According to GFN1-xTB (tight binding), W3NbS7Se [P3m1] has an electronic DOS in a window of about ±0.4 eV centered on the Fermi energy of 0.268 states/eV per atom. According to LDA, the (11-20) facet of SnPb2S2Se [P3m1] (8.5-Å-thick slab) (remark: doubtful: it includes the strain energy of another functional's geometry) has a surface formation energy of 0.39 J m⁻². According to HSE06@PBE, ordered W0.5Mo0.5S2 [Pmmn] has a computed band gap of 1.29 eV. As measured, W0.5Mo0.5S2 (alloy, P63/mmc) has a band gap of 1.4 eV (photoluminescence at ambient conditions). According to PBEsol, the (110) facet of B2 ruthenium aluminide (16.8-Å-thick slab) has an electronic DOS in a window of about ±0.2 eV centered on the Fermi energy of 0.875 states/eV per atom. According to r2SCAN, a neutral Ni vacancy in RuNiGe4 [R-3m] (24-atom cell, from the pure elements) (remark: doubtful: it includes the strain energy of another functional's geometry) has an E_f of 1.12 eV. At the PBE level, the (11-20) surface of TlBiSe2 [R-3m] (8.6 Å film) shows a surface formation energy of 0.24 J m⁻². At the optB88-vdW level, the (010) facet of Al4PAs2Sb [Cm] (4.1-Å-thick slab) shows an IP of 5.65 eV. According to PBE+D3(BJ), a substitutional Pb impurity at the Ga site (site 2 of 4) in ordered GaSe0.75S0.25 [P3m1] (substitution level 1/16) has a ΔE_sub of 1.86 eV. According to PBEsol, Nb2CN [R-3m] has an atomic volume of 10.8 Å³/atom. At the PBE level, the (001) surface of clinopyroxene MgGeO3 [C2/c] (5.1 Å film) shows an IP of 6.19 eV. According to PBEsol, Ta5As4 [I4/m] has an electronic DOS in a window of about ±0.2 eV centered on the Fermi energy of 0.347 states/eV per atom. At the rVV10 level, a nanosheet of GeBiSbTe4 [R3m] (1 monolayer) shows a computed minimum direct band gap of 0.557 eV. In the lab, bulk GeBiSbTe4 (trigonal, R-3m) shows a band gap of 0.2 eV.